First-principles data

With DFT-r2SCAN, we obtain for tetragonal AgPN<sub>2</sub> (space group I-42d) a volume of 11.0 Å³ per atom.

With DFT-PBEsol, we obtain for monoclinic KRbEu<sub>2</sub>O<sub>4</sub> (space group P2/m) (1 + 1 superlattice) a volume of 17.1 Å³ per atom.

With r2SCAN+SOC, we obtain for tetragonal Ta<sub>2</sub>Ti<sub>2</sub>WRu<sub>3</sub> (space group P4mm) (2 + 2 superlattice) a volume of 15.4 Å³ per atom.

Calculations on orthorhombic CdTiAlGa (space group Pmmm) (1 + 1 superlattice) with mBEEF yield a volume of 16.5 Å³ per atom.

With DFT-PBEsol, we obtain for tetragonal BaLa<sub>2</sub>O<sub>2</sub> (space group I4/mmm) a volume of 32.9 Å³ per atom.

Calculations on tetragonal CaLaTeSe (space group P4/mmm) (3 + 3 superlattice) with DFT-PBEsol yield a volume of 29.3 Å³ per atom.

With DFT-PBEsol, we obtain for monoclinic Mg<sub>2</sub>ZnCdSSe<sub>3</sub> (space group Cm) (2 + 2 superlattice) a volume of 24.8 Å³ per atom.

With PET-MAD-S 1.6 (machine-learned potential), we obtain for V<sub>2</sub>CSn MAX phase (space group P6<sub>3</sub>/mmc) a volume of 13.4 Å³ per atom.

With DFT-r2SCAN, we obtain for tetragonal Nb<sub>2</sub>CrIr (space group P4/mmm) a volume of 15.4 Å³ per atom.

Calculations on hexagonal Fr<sub>2</sub>ZnCdAs<sub>2</sub> (space group P-6m2) (2 + 2 superlattice) with PET-MAD-S 1.6 (machine-learned potential) yield a volume of 34.4 Å³ per atom.

Calculations on hexagonal Ru<sub>2</sub>BC (space group P-6m2) (4 + 4 superlattice) with DFT-r2SCAN yield a volume of 10.0 Å³ per atom.

With DFT-r2SCAN, we obtain for rhombohedral V<sub>3</sub>Mo<sub>3</sub>Sn<sub>2</sub> (space group R32) (1 + 1 superlattice) a volume of 15.7 Å³ per atom.

With DFT-PBEsol, we obtain for orthorhombic SrAuPb<sub>2</sub> (space group Cmcm) a volume of 29.6 Å³ per atom.

With DFT-PBEsol, we obtain for orthorhombic FeCoPt<sub>2</sub> (space group Pmm2) a volume of 13.2 Å³ per atom.

Calculations on hexagonal Sr<sub>3</sub>NBi (space group P6<sub>3</sub>/mmc) with r2SCAN+rVV10 yield a volume of 29.3 Å³ per atom.

Calculations on B11 TiAg with DFT-PBEsol yield a volume of 16.6 Å³ per atom. In experiments on TiAg (P4/mmm), the volume is 17.17 Å³/atom (diffraction).

Calculations on monoclinic Al<sub>4</sub>Se<sub>3</sub>STe<sub>2</sub> (space group Cm) with SevenNet-l3i5 (machine-learned potential) yield a volume of 29.2 Å³ per atom.

With EAM (force field), we obtain for Pt2Cu3Ag3 (space group R-3m) (1 + 1 superlattice) a volume of 14.4 Å³ per atom.

With SevenNet-0 (machine-learned potential), we obtain for orthorhombic NbNiPt (space group Pmmn) (2 + 2 superlattice) a volume of 14.7 Å³ per atom.

With DFT-r2SCAN, we obtain for monoclinic InGa<sub>3</sub>PNAs<sub>2</sub> (space group Pm) (2 + 2 superlattice) a volume of 20.1 Å³ per atom.

With SOGGA11, we obtain for tetragonal Zr<sub>2</sub>Sc<sub>2</sub>Co<sub>3</sub>Ga (space group P4mm) (2 + 2 superlattice) a volume of 17.3 Å³ per atom.

Calculations on tetragonal TiRh<sub>4</sub>ZnCdAl (space group P4mm) (2 + 2 superlattice) with DFT-PBEsol yield a volume of 14.1 Å³ per atom.

With DFT-PBEsol, we obtain for orthorhombic Mo<sub>4</sub>Rh<sub>2</sub>CoNi (space group Pmm2) (1 + 1 superlattice) a volume of 13.5 Å³ per atom.

With DFT-PBEsol, we obtain for monoclinic Li<sub>2</sub>Se<sub>2</sub>AsPS<sub>2</sub> (space group Pm) (1 + 1 superlattice) a volume of 19.1 Å³ per atom.